Calculated properties

crystal & space group & system & experimental value & functional & remark & result \\
\hline
Pd3Se4 & C2/m & -1.5% uniaxial strain along [100] & - & r2SCAN meta-GGA & - & longest distance from Pd to its first shell of neighbours 2.926 Å \\
SnO & Pmn21 & -0.5% biaxial strain in the (100) plane & unstrained SnO (P4/nmm): volume = 17.48 Å³/atom (diffraction) & CHGNet 0.3.0+D3(BJ) (machine-learned potential) & - & volume 18.5 Å³ per atom \\
cubic Sc$_{4}$SiTe$_{3}$ & Pm-3m & - & - & r2SCAN meta-GGA & - & volume 24.3 Å³ per atom \\
tetragonal TiPt$_{6}$Sn intermetallic & P4/mmm & - & - & DFT (PBEsol) & without LO-TO splitting & highest zone-center phonon frequency 237 cm⁻¹ \\
AgMnTiS4 & Imma & -1.5% biaxial strain in the (001) plane & - & r2SCAN meta-GGA & - & lattice constant a 6.966 Å; lattice constant b 7.079 Å; lattice constant c 11.03 Å; density 4.137 g/cm³; mean distance to the nearest neighbour 2.400 Å; shortest distance from Mn to its first shell of neighbours 2.380 Å \\
triclinic C$_{14}$H$_{16}$As$_{2}$S$_{6}$ & P-1 & at 4 GPa & - & HSE06+D3(BJ) & - & volume 9.8 Å³ per atom \\
hexagonal NbMnGaC (niobium manganese gallium carbide) & P-6m2 & - & - & PBEsol+DMFT & - & largest lasting moment of a d shell in the paramagnet 0.716 μB; largest instantaneous moment of a d shell 2.044 μB; mass enhancement of the quasiparticles 1.769 \\
hexagonal Ta$_{5}$Sb (tantalum antimonide) & P-62m & - & - & DFT (PBEsol) & - & lowest optical phonon at the zone centre (negative if imaginary) 40.40 cm⁻¹ \\